Simulation summary

| Formula | Symmetry | System | Functional | Remark | Result | experimental value |
|---|---|---|---|---|---|---|
| ZnGaGeN3 | Pna21 | - | Boltzmann equation in r²SCAN | - | ratio of the best direction's lattice thermal conductivity to the worst's at 300 K by the Boltzmann equation in r2SCAN 1.29; lattice thermal conductivity in its worst direction at 300 K by the Boltzmann equation in r2SCAN 60.44 W/(m K); mean width of the phonons, as a share of their frequency, at 300 K by the Boltzmann equation in r2SCAN 0.52 %; mean lattice thermal conductivity in r2SCAN at 300 K 69.1 W/(m K) | - |
| CuBe18BSe20 | P2 | - | Boltzmann equation in r²SCAN | - | ratio of the best direction's lattice thermal conductivity to the worst's at 300 K by the Boltzmann equation in r2SCAN 2.07; lattice thermal conductivity in its worst direction at 300 K by the Boltzmann equation in r2SCAN 16.14 W/(m K); mean width of the phonons, as a share of their frequency, at 300 K by the Boltzmann equation in r2SCAN 0.36 %; mean lattice thermal conductivity in r2SCAN at 300 K 26.8 W/(m K) | - |
| Mg4Se3S | R3m | - | Boltzmann equation in r²SCAN+rVV10 | - | ratio of the best direction's lattice thermal conductivity to the worst's at 300 K by the Boltzmann equation in r2SCAN 1.49; lattice thermal conductivity in its worst direction at 300 K by the Boltzmann equation in r2SCAN 12.17 W/(m K); mean width of the phonons, as a share of their frequency, in r2SCAN with dispersion forces at 300 K 0.7 %; mean lattice thermal conductivity at 300 K by the Boltzmann equation in r2SCAN 16.15 W/(m K) | - |
| Mg3VS4 | R-3m | - | Boltzmann equation in r²SCAN+rVV10 | without scattering by spins | ratio of the best direction's lattice thermal conductivity to the worst's at 300 K by the Boltzmann equation in r2SCAN 1.20; lattice thermal conductivity in its worst direction at 300 K by the Boltzmann equation in r2SCAN 9.07 W/(m K); mean lattice thermal conductivity in r2SCAN with dispersion forces at 300 K 10.3 W/(m K) | - |
| stannite CuZn2GaSe4 | I-42m | - | Boltzmann equation in r²SCAN | - | ratio of the best direction's lattice thermal conductivity to the worst's at 300 K by the Boltzmann equation in r2SCAN 1.09; lattice thermal conductivity in its worst direction at 300 K by the Boltzmann equation in r2SCAN 9.21 W/(m K); mean width of the phonons, as a share of their frequency, in r2SCAN at 300 K 1.4 %; mean lattice thermal conductivity at 300 K by the Boltzmann equation in r2SCAN 9.47 W/(m K) | - |
| NbRhGe | Pnma | - | Boltzmann equation in r²SCAN+rVV10 | without scattering by electrons; metallic, and in good metals electrons carry most of the heat; the lattice part leaves out scattering by electrons, so may be too high | ratio of the best direction's lattice thermal conductivity to the worst's at 300 K by the Boltzmann equation in r2SCAN 1.15; lattice thermal conductivity in its worst direction at 300 K by the Boltzmann equation in r2SCAN 9.15 W/(m K); mean lattice thermal conductivity at 300 K by the Boltzmann equation in r2SCAN 10.07 W/(m K); mean lattice thermal conductivity in r2SCAN with dispersion forces at 300 K in grains of 20 nm 3.1 W/(m K) | - |
| orthorhombic gadolinium aluminate | - | - | Boltzmann equation in r²SCAN | without scattering by spins | ratio of the best direction's lattice thermal conductivity to the worst's at 300 K by the Boltzmann equation in r2SCAN 1.28; lattice thermal conductivity in its worst direction at 300 K by the Boltzmann equation in r2SCAN 8.64 W/(m K); mean lattice thermal conductivity in r2SCAN at 300 K 9.9 W/(m K) | - |
| Sc6IrO12 | R-3 | - | Boltzmann equation in r²SCAN | without scattering by spins | ratio of the best direction's lattice thermal conductivity to the worst's at 300 K by the Boltzmann equation in r2SCAN 1.30; lattice thermal conductivity in its worst direction at 300 K by the Boltzmann equation in r2SCAN 5.92 W/(m K); mean lattice thermal conductivity at 300 K by the Boltzmann equation in r2SCAN 6.52 W/(m K) | - |
| Mn2SnS4 | Cmmm | - | Boltzmann equation in r²SCAN | without scattering by spins | ratio of the best direction's lattice thermal conductivity to the worst's at 300 K by the Boltzmann equation in r2SCAN 1.76; lattice thermal conductivity in its worst direction at 300 K by the Boltzmann equation in r2SCAN 2.16 W/(m K); mean lattice thermal conductivity in r2SCAN at 300 K 2.7 W/(m K) | - |
| TiGe7O16 | P-4 | - | Boltzmann equation in r²SCAN | - | ratio of the best direction's lattice thermal conductivity to the worst's at 300 K by the Boltzmann equation in r2SCAN 2.15; lattice thermal conductivity in r2SCAN at 300 K in the worst direction 3.40 W/(m K); mean width of the phonons, as a share of their frequency, at 300 K by the Boltzmann equation in r2SCAN 2.20 %; mean lattice thermal conductivity at 300 K by the Boltzmann equation in r2SCAN 5.98 W/(m K) | - |
| Zn3Se2S | Cc | - | Boltzmann equation in r²SCAN | - | ratio of the best direction's lattice thermal conductivity to the worst's at 300 K by the Boltzmann equation in r2SCAN 1.14; lattice thermal conductivity in its worst direction at 300 K by the Boltzmann equation in r2SCAN 13.69 W/(m K); mean width of the phonons, as a share of their frequency, at 300 K by the Boltzmann equation in r2SCAN 1.22 %; mean lattice thermal conductivity in r2SCAN at 300 K 14.6 W/(m K) | - |
| Ru2TiGe | P4/mmm | - | Boltzmann equation in r²SCAN | without scattering by electrons; metallic, and in good metals electrons carry most of the heat; the lattice part leaves out scattering by electrons, so may be too high | ratio of the best direction's lattice thermal conductivity to the worst's at 300 K by the Boltzmann equation in r2SCAN 1.43; lattice thermal conductivity in its worst direction at 300 K by the Boltzmann equation in r2SCAN 12.75 W/(m K); mean lattice thermal conductivity in r2SCAN at 300 K 16.4 W/(m K) | Ru2TiGe (Fm-3m): thermal conductivity 11.2 W/(m K) (polycrystal, 300 K, less the electrons' part, PPMS thermal transport) |
| CuPd3O4 | Cmmm | - | Boltzmann equation in r²SCAN+rVV10 | without scattering by electrons or spins | ratio of the best direction's lattice thermal conductivity to the worst's at 300 K by the Boltzmann equation in r2SCAN 1.31; lattice thermal conductivity in its worst direction at 300 K by the Boltzmann equation in r2SCAN 54.26 W/(m K); mean lattice thermal conductivity in r2SCAN with dispersion forces at 300 K 62.7 W/(m K) | - |
| hexagonal gadolinium(III) oxide | - | - | Boltzmann equation in r²SCAN | without scattering by spins | ratio of the best direction's lattice thermal conductivity to the worst's at 300 K by the Boltzmann equation in r2SCAN 1.05; lattice thermal conductivity in its worst direction at 300 K by the Boltzmann equation in r2SCAN 4.82 W/(m K); mean lattice thermal conductivity in r2SCAN at 300 K 5 W/(m K) | Gd2O3 (Ia-3): thermal conductivity 0.1 W/(cm K) |
| Mn3GeO8 | Pmmm | - | Boltzmann equation in r²SCAN | without scattering by spins | ratio of the best direction's lattice thermal conductivity to the worst's at 300 K by the Boltzmann equation in r2SCAN 2.13; lattice thermal conductivity in its worst direction at 300 K by the Boltzmann equation in r2SCAN 30.75 W/(m K); mean lattice thermal conductivity in r2SCAN at 300 K 43.4 W/(m K) | - |
| ZrWRe2N6 | R3 | - | Boltzmann equation in r²SCAN | without scattering by electrons; metallic, and in good metals electrons carry most of the heat; the lattice part leaves out scattering by electrons, so may be too high | ratio of the best direction's lattice thermal conductivity to the worst's at 300 K by the Boltzmann equation in r2SCAN 1.25; lattice thermal conductivity in its worst direction at 300 K by the Boltzmann equation in r2SCAN 2.19 W/(m K); mean lattice thermal conductivity in r2SCAN at 300 K 2.4 W/(m K) | - |
| Dy6ReO12 | P21/c | - | Boltzmann equation in r²SCAN | without scattering by spins | ratio of the best direction's lattice thermal conductivity to the worst's at 300 K by the Boltzmann equation in r2SCAN 1.59; lattice thermal conductivity in its worst direction at 300 K by the Boltzmann equation in r2SCAN 2.79 W/(m K); mean lattice thermal conductivity in r2SCAN at 300 K 3.68 W/(m K) | - |
| TlPb6BiNiSi6O21 | R32 | - | Boltzmann equation in r²SCAN | without scattering by spins | ratio of the best direction's lattice thermal conductivity to the worst's at 300 K by the Boltzmann equation in r2SCAN 1.40; lattice thermal conductivity in its worst direction at 300 K by the Boltzmann equation in r2SCAN 0.61 W/(m K); mean lattice thermal conductivity at 300 K by the Boltzmann equation in r2SCAN 0.69 W/(m K) | - |
| Cs4Sn2Br3Cl9 | Cmm2 | temperature: 300 | Boltzmann equation in r²SCAN | - | ratio of the best direction's lattice thermal conductivity to the worst's at 300 K by the Boltzmann equation in r2SCAN 1.06; mean width of the phonons, as a share of their frequency, at 300 K by the Boltzmann equation in r2SCAN 7.48 %; share of the lattice thermal conductivity that is tunnelling between modes at 300 K by the Boltzmann equation in r2SCAN 31.07 % | - |
| Ba2AuP | Cmcm | - | Boltzmann equation in r²SCAN+rVV10 | without scattering by electrons | ratio of the best direction's lattice thermal conductivity to the worst's at 300 K by the Boltzmann equation in r2SCAN 3.86; lattice thermal conductivity in its worst direction at 300 K by the Boltzmann equation in r2SCAN 0.60 W/(m K); mean lattice thermal conductivity at 300 K by the Boltzmann equation in r2SCAN 1.65 W/(m K) | - |
| Ga7BN8 | Cm | - | Boltzmann equation in r²SCAN | - | ratio of the best direction's lattice thermal conductivity to the worst's at 300 K by the Boltzmann equation in r2SCAN 1.15; lattice thermal conductivity in its worst direction at 300 K by the Boltzmann equation in r2SCAN 45.87 W/(m K); mean width of the phonons, as a share of their frequency, at 300 K by the Boltzmann equation in r2SCAN 0.52 %; mean lattice thermal conductivity at 300 K by the Boltzmann equation in r2SCAN 49.17 W/(m K); mean lattice thermal conductivity in r2SCAN at 300 K in grains of 20 nm 8.1 W/(m K) | - |
| HfNiSi | Pnma | - | Boltzmann equation in r²SCAN | without scattering by electrons; metallic, and in good metals electrons carry most of the heat; the lattice part leaves out scattering by electrons, so may be too high | ratio of the best direction's lattice thermal conductivity to the worst's at 300 K by the Boltzmann equation in r2SCAN 1.36; lattice thermal conductivity in its worst direction at 300 K by the Boltzmann equation in r2SCAN 13.21 W/(m K); mean lattice thermal conductivity in r2SCAN at 300 K 16.0 W/(m K) | - |
| Ca6FeN5 | C2 | - | Boltzmann equation in r²SCAN | without scattering by spins | ratio of the best direction's lattice thermal conductivity to the worst's at 300 K by the Boltzmann equation in r2SCAN 1.60; lattice thermal conductivity in its worst direction at 300 K by the Boltzmann equation in r2SCAN 1.94 W/(m K); mean lattice thermal conductivity at 300 K by the Boltzmann equation in r2SCAN 2.62 W/(m K) | - |
| ZnAl2GeSb4 | P2221 | - | Boltzmann equation in r²SCAN+rVV10 | - | ratio of the best direction's lattice thermal conductivity to the worst's at 300 K by the Boltzmann equation in r2SCAN 1.17; lattice thermal conductivity in its worst direction at 300 K by the Boltzmann equation in r2SCAN 20.76 W/(m K); mean width of the phonons, as a share of their frequency, at 300 K by the Boltzmann equation in r2SCAN 0.48 %; mean lattice thermal conductivity in r2SCAN with dispersion forces at 300 K 22.5 W/(m K) | - |